Simulation summary

## ScPt6Al [P4/mmm], neutral B interstitial, 32-atom cell, from the pure elements
MACE-MPA-0 (machine-learned potential) results
formation enthalpy: -0.18 eV

## (1 0 0)-oriented CePdAl₃ surface [I4mm], 6.4-Å-thick slab
PET-OMat-S (machine-learned potential) results
specific surface energy: 1.17 J/m^2

## BaAgAsTe₃ [P2₁/m]
r²SCAN results
remark: doubtful: the gap is so narrow that the bands may be inverted
electron effective mass m*: 0.20 m₀

## Ge₂Si₂C [Imm2]
OFR2 results
theoretical bandgap energy: 0.00 eV

## (0 1 0)-oriented AgH₃NBr surface [P2₁/m], 14.8-Å-thick slab
HSE results
E_vac − E_CBM: 2.31 eV

## (0 0 1)-oriented B19 VPt surface, 4.7-Å-thick slab
r²SCAN results
electronic DOS in a window of about ±0.2 eV centered on the Fermi energy: 1.296 states/eV per atom

## In₄GaN₅ [R3m], neutral N vacancy (site 3 of 5), 30-atom supercell
HSE results
remark: doubtful: the k-mesh, or the interpolation on it, may be too coarse
theoretical largest spacing between adjacent energy levels near the Fermi level: 1.020 eV
total magnetic moment per cell: 0.500 Bohr magnetons
measured: Ga0.2In0.8N (alloy, P63mc): band gap = 0.98 eV (film, 10 K, photoluminescence)

## (11-20)-oriented Sn₄GeTe₅ surface [R-3m], 6.6-Å-thick slab
mBEEF results
remark: doubtful: the cells may differ in a second way, such as a distortion that only some of them made, so their differences needn't come from the stated change
E_vac − E_CBM: 4.52 eV

## Cu7Al [Fm-3m]
MS-PBEl results
electronic DOS in a window of about ±0.4 eV centered on the Fermi energy: 0.293 states/eV per atom

## (1 0 0)-oriented Ba₂YO₃F surface [P4/nmm], 4.3-Å-thick slab
r2SCAN+D3(BJ) results
theoretical bandgap energy: 3.19 eV

## (11-20)-oriented CoAuIn surface [P3m1], 4.4-Å-thick slab
PBEsol+DMFT results
largest long-lived d-shell local moment in the paramagnetic state: 1.397 Bohr magnetons
largest instantaneous d-electron local moment: 1.752 Bohr magnetons
quasi-particle mass in units of the bare band mass: 4.292

## ZnCr₂GeO₆ [R3], Sn on the Ge site, 1 out of 4
r²SCAN results
theoretical largest spacing between adjacent energy levels near the Fermi level: 2.346 eV
theoretical energy gap between occupied and unoccupied states: 2.346 eV

## CsAgZrF₆ [P312], neutral H at an interstitial site, 27 atoms per supercell, pure elements as reference
SevenNet-l3i5 (machine-learned potential) results
formation enthalpy: 1.53 eV

## (1 0 0)-oriented Au₇CuAl₂ surface [I4/mmm], 8.3-Å-thick slab
r²SCAN results
remark: doubtful
electronic DOS in a window of about ±0.2 eV centered on the Fermi energy: 0.369 states/eV per atom

## (0 0 1)-oriented NdSbTe surface [P4/nmm], 9.2-Å-thick slab
r²SCAN results
net magnetic moment μ: 1.00 μB per atom

## CaSb₂O₄ [C2/m], two-dimensional structure, 2 monolayers
r2SCAN+rVV10 results
reciprocal of the direction-averaged inverse hole effective mass: 1.433 m₀

## InGaTe3 [P21/c], (001) surface, 22.1 Å film
r²SCAN results
ionization potential (IP): 5.32 eV

## CuMoO4-III [P-1], C substituting for O (next to 2 Cu and 1 Mo), 1 in 16
r²SCAN results
remark: not the ground state
electronic DOS in a window of about ±0.4 eV centered on the Fermi energy: 0.147 states/eV per atom
spin polarization around the Fermi energy: -1.08 %
total magnetic moment per cell: 3.889 Bohr magnetons
maximum site-projected spin moment: 0.674 Bohr magnetons

## Zn₂In₂S₅ [R3m], P on the S site (next to 1 Zn), 1 out of 20
LDA results
remark: doubtful: it includes the strain energy of another functional's geometry
substitutional energy: 2.19 eV

## (0 0 1)-oriented SrPb₂F₆ surface [Immm], 12.4-Å-thick slab
GGA-PBEsol results
specific surface energy: 0.30 J/m^2

## LaCoGe₃ [I4mm]
r²SCAN results
formation energy per atom: -0.58 eV per atom

## (1 0 0)-oriented TiSi surface [Cmmm], 12.6-Å-thick slab
HSE results
remark: doubtful: it includes the strain energy of another functional's geometry
specific surface energy: 1.69 J/m^2

## BaSrV₄Mo₂O₁₆ [C2/m]
BEEF-vdW results
net magnetic moment μ: 0.17 μB per atom

## InAl₂Ga₂BP₆ [Cm]
MACE-MPA-0 (machine-learned potential) results
cell volume per atom: 20.2 Å3/atom